When Ni6Ge2Si (P-62m) is calculated with HSE, the calculated E_gap is 0.0 eV.

When MgCu₂SiS₄ (Pmn2₁, no. 31) (-3.6% equibiaxial strain in (010), other strain components zero) is calculated with HSE, the calculated E_gap is 3.3 eV. Experiment gives unstrained MgCu2SiS4 (Pmn21) a band gap of 3.2 eV (powder, UV/Vis/NIR diffuse reflectance).

We ran r2SCAN+SOC on Sc₃Se₂S₂ (C2/m, no. 12) ((001) in-plane biaxial strain of +3%) and found that its calculated E_gap is 0.0 eV.

We ran DSH+SOC on K2BrCl (P-6m2) and found that its calculated E_gap is 8.3 eV.

We ran HSE on MgAgCl3 (R-3) (+1.5% biaxial strain in the (0001) plane) and found that its calculated E_gap is 4.5 eV.

When SrScAg₂ (P4/mmm, no. 123) is calculated with HSEsol, the calculated E_gap is 0.0 eV.

When WAlSe₄ (C2/m, no. 12) is calculated with r2SCAN0 (remark: doubtful), the calculated E_gap is 0.7 eV.

When V₄GaGe (P4/mmm, no. 123) ((001) in-plane biaxial strain of -2%) is calculated with GGA-PBEsol, the calculated E_gap is 0.0 eV.

When LiHfRhSi (F-43m) is calculated with DD-r2SCANH, the calculated E_gap is 2.2 eV.

When Ga₂AlSb₃ (P31m, no. 157) is calculated with HSE, the calculated E_gap is 0.8 eV.

We ran HSE on InAl₃Ga₃P₄Sb₃ (Cm, no. 8) and found that its calculated E_gap is 0.9 eV.

We ran r²SCAN on calcium hafnate (Cmcm, no. 63) and found that its calculated E_gap is 3.6 eV.

We ran OFR2 on MgScCu₄ (F-43m, no. 216) (+1% uniaxial deformation along [111]) and found that its calculated E_gap is 0.0 eV.

When ScGaAl2N4 (Pm) is calculated with GGA-PBEsol, the calculated E_gap is 2.9 eV.

When YZnSn₂ (P4/nmm, no. 129) ((001) in-plane biaxial strain of +1%) is calculated with HSE, the calculated E_gap is 0.0 eV.

We ran r2SCAN+SOC on C₇Ge₄Si (P3m1, no. 156) and found that its calculated E_gap is 0.0 eV.

When Mg₂AuAl₃ (R-3m, no. 166) is calculated with M06-SX, the calculated E_gap is 0.0 eV.

We ran rev-vdW-DF2 on BaSbSi (P-6m2, no. 187) and found that its calculated E_gap is 0.0 eV.

When YScInN₃ (P3m1, no. 156) ((0001) in-plane biaxial strain of -1%) is calculated with DD-RSH-CAM, the calculated E_gap is 2.2 eV.

We ran HSE on CdSe (P3121) (remark: doubtful: the cell's symmetry or starting geometry may have kept it from a lower structure) and found that its calculated E_gap is 0.9 eV. As measured, CdSe (P63mc) has a band gap of 1.7 eV (bulk).

When Rh₂PdZn₃ (P4/mmm, no. 123) is calculated with LDA, the calculated E_gap is 0.0 eV.

We ran LDA on Al2CO (R-3m) and found that its calculated E_gap is 0.7 eV.

We ran mBEEF on In7N2P4As (R3m) and found that its calculated E_gap is 0.0 eV.

We ran HSE12s on GaP₂ (Pa-3, no. 205) (lattice parameters set to SiP₂ values) and found that its calculated E_gap is 0.0 eV.

We ran r2SCAN+D3(BJ) on wurtzite ZnO (P63mc) and found that its calculated E_gap is 1.3 eV. In experiments on it, the band gap is 3.3 eV (adamantine, 300 K).

We ran LDA on Ta2ZrWC2 (P3m1) (on the lattice of Ta2NbWC2) and found that its calculated E_gap is 0.0 eV.

When Y6Co4NiPd (I4/mmm) (-1.2% uniaxial strain along [100]) is calculated with HSE, the calculated E_gap is 0.0 eV.

When HfTi₂S₆ (P-31m, no. 162) (lattice parameters set to HfNb₂S₆ values) is calculated with HSE06+D3(BJ), the calculated E_gap is 0.6 eV.

When Ti₂Nb₃N₅ (P-6m2, no. 187) is calculated with mBEEF, the calculated E_gap is 0.0 eV.

We ran r2SCAN+D3(BJ) on HgTlBiSnBr₄ (Cm, no. 8) and found that its calculated E_gap is 1.0 eV.

When CsY2TlTe4 (P-6m2) is calculated with B3PW91, the calculated E_gap is 2.2 eV.

We ran HSE on ZrWCoSi₂ (I-4m2, no. 119) ((110) in-plane biaxial strain of -1.5%) and found that its calculated E_gap is 0.0 eV.